Within PBEsol, strontium zirconate (space group #63) ((001) in-plane biaxial strain of -0.75%) is found to have a computed minimum direct band gap of 3.503 eV. ordered CaZr₀.₅Ti₀.₅O₂S (space group #107) was studied in HSE06, where its computed minimum direct band gap equals 3.579 eV. Within GW (G₀W₀@PBE), Sc₃In₂AlN₆ (space group #156) ((0001) in-plane biaxial strain of +1.5%) is found to have a computed minimum direct band gap of 2.417 eV. Within LDA, rutile magnesium fluoride (space group #136) ((001) in-plane biaxial strain of +3%) is found to have a computed minimum direct band gap of 6.836 eV. Experimentally, unstrained MgF2 (P42/mnm) has an optical gap of 11.8 eV (single crystal, approximate one-photon absorption edge). 2H-MoTe2 (space group P63/mmc) (+1.5% biaxial strain in the (0001) plane) was studied in HSE06@PBE, where its computed minimum direct band gap equals 1.358 eV. When unstrained MoTe2 (P63/mmc) is measured, the smallest direct gap is 1.03 eV (room-temperature photoluminescence). A sheet of SnBiSbS4 was studied in r2SCAN, where its computed minimum direct band gap equals 1.058 eV. antifluorite Na2Se (space group Fm-3m) (+2% uniaxial strain along [001], other dimensions held) was studied in HSE06@PBE, where its computed minimum direct band gap equals 2.780 eV. Within PBEsol, Mg3ZnO4 (space group Cmmm) (-2.4% uniaxial strain along [010]) is found to have a computed minimum direct band gap of 3.319 eV. Mg₂PCl (space group #156) was studied in PBE, where its computed minimum direct band gap equals 1.777 eV. Within HSE06@PBE, ordered Ba₀.₅Sr₀.₅HfO₃ (space group #123) is found to have a computed minimum direct band gap of 5.685 eV. Within mBJ, YScAl₂O₆ (space group #121) is found to have a computed minimum direct band gap of 4.168 eV. Within HSE06@PBE, tungsten trioxide (space group #221) ((110) in-plane biaxial strain of -3%) is found to have a computed minimum direct band gap of 2.930 eV. As measured, unstrained WO3 (P21/c) has a smallest direct gap of 3.5 eV (direct optical gap, photoelectrochemical).